{"compound": "Ca3WO6", "space_group": "R-3", "method": "PBEsol", "volume [Å³ per atom]": 14, "experiment": "Ca3WO6 (P21/c): volume 12.91 Å³/atom (diffraction)"}
{"compound": "ZrCoTlF₇", "space_group": "Cmcm", "method": "PBE+U", "volume [Å³ per atom]": 15}
{"compound": "Sr", "space_group": "Im-3m", "system": "+0.8% biaxial strain in the (001) plane", "method": "PET-MAD-S 1.6 (machine-learned potential)", "volume [Å³ per atom]": 56, "experiment": "unstrained Sr (Fm-3m): volume 56.32 Å³/atom (diffraction)"}
{"compound": "PbBi2TiO6", "space_group": "R3", "system": "+1% biaxial strain in the (0001) plane", "method": "MACE-MPA-0+D3(BJ) (machine-learned potential)", "volume [Å³ per atom]": 15}
{"compound": "Ru₂BiLaO₆", "space_group": "R3", "method": "MACE-MPA-0 (machine-learned potential)", "volume [Å³ per atom]": 13}
{"compound": "w-boron nitride", "system": "-1% [11-20] uniaxial strain", "method": "PBE+D3", "volume [Å³ per atom]": 6, "experiment": "unstrained BN (F-43m): volume 5.91 Å³/atom (diffraction)"}
{"compound": "BaPbHf2O6", "space_group": "P4/mmm", "method": "PBEsol", "volume [Å³ per atom]": 14}
{"compound": "W₃Nb", "space_group": "R-3m", "method": "PBEsol", "volume [Å³ per atom]": 17}
{"compound": "indium", "space_group": "Pm-3m", "system": "P = 1 GPa", "method": "PBE+D3(BJ)", "volume [Å³ per atom]": 27, "experiment": "In (I4/mmm) at ambient pressure: volume 25.49 Å³/atom (diffraction)"}
{"compound": "VTaLi₂O₆", "space_group": "R3", "method": "PBE", "volume [Å³ per atom]": 10}
{"compound": "titanium", "space_group": "Im-3m", "method": "LDA", "volume [Å³ per atom]": 16, "experiment": "volume 17.68 Å³/atom (298 K, diffraction)"}
{"compound": "SrPbTi2O6", "space_group": "P4/mmm", "method": "SevenNet-0 (machine-learned potential)", "volume [Å³ per atom]": 12}
{"compound": "PtNi3Si4", "space_group": "P21", "method": "MACE-MPA-0 (machine-learned potential)", "volume [Å³ per atom]": 13}
{"compound": "Sr2ZrTiO6", "space_group": "Amm2", "method": "rigid-ion Morse (force field)", "remark": "doubtful", "volume [Å³ per atom]": 13}
{"compound": "diamond (carbon)", "method": "PBE+SOC", "volume [Å³ per atom]": 6, "experiment": "volume 5.67 Å³/atom (303 K, diffraction)"}
{"compound": "Ti6AlInC2", "space_group": "Pmma", "system": "+1.5% biaxial strain in the (100) plane", "method": "PBEsol", "volume [Å³ per atom]": 15}
{"compound": "actinium dihydride", "space_group": "Fm-3m", "system": "-1.5% [111] uniaxial strain", "method": "SevenNet-l3i5 (machine-learned potential)", "volume [Å³ per atom]": 17}
{"compound": "TiZrPbSrO₆", "space_group": "Pmm2", "method": "PBEsol", "volume [Å³ per atom]": 13}
{"compound": "Ti₄WC₅", "space_group": "R-3m", "system": "biaxially strained by -0.75% in the (0001) plane", "method": "PET-OMat-S (machine-learned potential)", "volume [Å³ per atom]": 10}
{"compound": "cadmium metastannate", "space_group": "Pnma", "method": "SevenNet-0 (machine-learned potential)", "volume [Å³ per atom]": 13}
{"compound": "Mn₃Mg₂LiO₈", "space_group": "R3m", "system": "P = 15 GPa", "method": "PBEsol", "volume [Å³ per atom]": 9}
{"compound": "Sn3NiTe4", "space_group": "R3m", "method": "rev-vdW-DF2", "volume [Å³ per atom]": 29}
{"compound": "Ti₂Y₂O₅Te₂", "space_group": "I4/mmm", "system": "P = 4 GPa", "method": "r2SCAN", "volume [Å³ per atom]": 17}
{"compound": "InLi3Se2", "space_group": "Cmme", "method": "PBEsol", "volume [Å³ per atom]": 29}